## Li2BiSbO6 (No. 146)
r²SCAN results
electron band mass: 0.50 m0

## cubic cadmium difluoride, fixed CaF2 cell
PBE results
remark: without LO-TO splitting
maximum zone-center phonon frequency (no LO-TO splitting): 277 cm⁻¹
measured: unstrained CdF2 (Fm-3m): highest zone-centre phonon = 315 cm⁻¹ (300 K, Raman scattering)

## titanium orthosilicate (No. 3), sheared by +4.5% between the [100] and [001] axes
PBEsol results
remark: doubtful
electron band mass: 4.74 m0

## LiCdSn (P63/mmc)
MACE-MPA-0 (machine-learned potential) results
remark: without LO-TO splitting
maximum zone-center phonon frequency (no LO-TO splitting): 229 cm⁻¹

## Ti4CN3 (No. 166), +0.75% biaxial strain parallel to (0001)
PBEsol results
out-of-plane strain ε⊥ for the (0001) orientation: -0.471 %

## B8NAs4Sb3 (No. 156)
PET-OMat-S (machine-learned potential) results
volume: 14.8 A^3/atom

## CoTiO2Br2, 2D slab, uniaxial strain εyy = +2%, y in-plane and ⊥ shortest lattice vector
LDA results
remark: doubtful
E_vac − EF: 5.53 eV

## AgLu2Ge2 (P4/mbm)
PBEsol results
remark: without LO-TO splitting
maximum zone-center phonon frequency (no LO-TO splitting): 231 cm⁻¹

## Sr2ZrTiO6 (Pmm2), at 8 GPa
r²SCAN results
remark: doubtful
harmonic mean of the directional hole effective masses: 1.297 m0

## titanium(III) nitride
PBE results
volume: 9.6 A^3/atom
measured: volume = 9.49 Å³/atom (diffraction)

## zinc monoxide
HSE06@PBE results
computed smallest valence-to-conduction band gap at the same k-point: 2.559 eV
measured: band gap = 3.3 eV (298 K)

## ordered Ge0.5Si0.5AsCl (No. 5), +2.25% biaxial strain parallel to (001), zero out-of-plane strain
PBE+D3(BJ) results
energy relative to the unstrained structure: 2.267 meV per atom
mean in-plane normal stress in the tension-positive convention: 0.530 GPa

## ordered AlSb0.75P0.25 (No. 215)
PET-OMAD-S (machine-learned potential) results
volume: 26.7 A^3/atom

## Li2NbBiO6 (R-3)
GW (G0W0 from PBE) results
computed Eg: 2.23 eV

## TiVGe4 (F222)
PBEsol results
cell parameter a: 4.904 Å
b-axis lattice constant: 8.417 Å
lattice constant c: 8.655 Å
ρ_calc: 7.238 g/cm^3
average nearest-neighbor distance: 2.583 Å
minimum distance from V to its nearest neighbors: 2.585 Å

## ordered LiCaP0.5As0.5 (No. 25)
PBE results
remark: doubtful: the gap is so narrow that the bands may be inverted
harmonic mean of the directional hole effective masses: 0.684 m0